DFT results

[PBEsol] Al8Co3Cu3Pt2 in Pmm2, No. 25: lattice constant a = 2.909 Å, cell parameter along the b axis = 5.911 Å, lattice parameter c = 11.77 Å, ρ_calc = 7.989 g/cm3, mean NN distance = 2.507 Å, shortest bond length from Pt to its first coordination sphere = 2.599 Å
[PBEsol] AlGaNP in Cm, No. 8, (010) in-plane biaxial strain of -3%: lattice constant a = 12.42 Å, cell parameter along the b axis = 3.564 Å, lattice parameter c = 5.858 Å, ρ_calc = 4.088 g/cm3, mean NN distance = 2.031 Å, shortest bond length from Ga to its first coordination sphere = 1.964 Å
[PBEsol] Ca2In in Pnma, No. 62, (001) in-plane biaxial strain of +1%: lattice constant a = 7.155 Å, cell parameter along the b axis = 5.364 Å, lattice parameter c = 9.769 Å, ρ_calc = 3.454 g/cm3, mean NN distance = 3.235 Å, shortest bond length from Ca to its first coordination sphere = 3.182 Å; vs experimental value: Ca2In (Pnma): a = 7.275, b = 5.371, c = 9.99 Å (diffraction, on the paper's own axes)
[PBEsol] tetragonal PbTiO3 in P4mm, +1% biaxial strain in the (001) plane: lattice constant a = 3.907 Å, lattice parameter c = 4.106 Å, ρ_calc = 8.028 g/cm3, mean NN distance = 2.008 Å, shortest bond length from O to its first coordination sphere = 1.783 Å, largest O–ligand distance in the first coordination shell = 1.977 Å; vs experimental value: unstrained PbTiO3 (tetragonal, P4mm): a = 3.897, c = 4.144 Å, density = 7.95 g/cm³ (single crystal, 293 K)
[PBEsol] CNNbZr in P4/mmm, No. 123: lattice constant a = 3.168 Å, lattice parameter c = 4.535 Å, ρ_calc = 7.667 g/cm3, mean NN distance = 2.240 Å, shortest bond length from Zr to its first coordination sphere = 2.240 Å, largest Zr–ligand distance in the first coordination shell = 2.267 Å
[PBE] GaAl5As6 in Pmm2: lattice constant a = 4.057 Å, cell parameter along the b axis = 12.18 Å, lattice parameter c = 5.728 Å, ρ_calc = 3.838 g/cm3, mean NN distance = 2.482 Å, shortest bond length from As to its first coordination sphere = 2.480 Å
[PBEsol] N3NbTa2 in P-62m, No. 189, at 4 GPa: lattice constant a = 5.164 Å, lattice parameter c = 2.883 Å, ρ_calc = 12.39 g/cm3, mean NN distance = 2.074 Å
[PBEsol] CoNiRu2Si8 in R3m, No. 160: lattice constant a = 3.800 Å, lattice parameter c = 39.50 Å, ρ_calc = 5.491 g/cm3, mean NN distance = 2.345 Å
[PBE] MgAgP in Pnma: lattice constant a = 6.846 Å, cell parameter along the b axis = 3.993 Å, lattice parameter c = 7.785 Å, ρ_calc = 5.092 g/cm3, mean NN distance = 2.574 Å, shortest bond length from P to its first coordination sphere = 2.531 Å
[PBE] SrMg in Pm-3m: lattice constant a = 4.184 Å, ρ_calc = 2.537 g/cm3, mean NN distance = 3.624 Å, shortest bond length from Sr to its first coordination sphere = 3.624 Å, largest Sr–ligand distance in the first coordination shell = 3.624 Å
[PBE] MnFe2CoNi8 in C2/m, +2% uniaxial strain along [100]: lattice constant a = 8.895 Å, cell parameter along the b axis = 4.972 Å, lattice parameter c = 6.127 Å, ρ_calc = 8.522 g/cm3, mean NN distance = 2.480 Å, shortest bond length from Mn to its first coordination sphere = 2.486 Å
[PBEsol] C2Hf2NTi in I4mm, No. 107: lattice constant a = 3.165 Å, lattice parameter c = 13.48 Å, ρ_calc = 10.89 g/cm3, mean NN distance = 2.209 Å, shortest bond length from N to its first coordination sphere = 2.220 Å, largest N–ligand distance in the first coordination shell = 2.328 Å